## TmZn (Pm-3m)
optB86b-vdW results
isotropic shear modulus: 35.6 GPa
isotropic Young's modulus: 91.5 GPa
isotropic Poisson's ratio: 0.286
elastic constant C11: 100 GPa
elastic constant C12: 56.6 GPa
elastic constant C13: 56.6 GPa
measured: shear modulus = 38.1 GPa (single crystal, 300 K, Hill average of measured single-crystal elastic constants), Young's modulus = 97 GPa (single crystal, 300 K, Hill average of measured single-crystal elastic constants), Poisson's ratio = 0.27 (single crystal, 300 K, Hill average of measured single-crystal elastic constants), C11 = 103.03 GPa (300 K), C12 = 55.2 GPa (at 300 K)

## rock-salt europium(II) sulfide (No. 225)
rVV10 results
isotropic shear modulus: 40.7 GPa
isotropic Young's modulus: 98.9 GPa
isotropic Poisson's ratio: 0.215
elastic constant C11: 150 GPa
elastic constant C12: 12.0 GPa
elastic constant C13: 12.0 GPa
measured: C11 = 131 GPa (cubic, 77 K), C12 = 11 GPa (cubic, 77 K)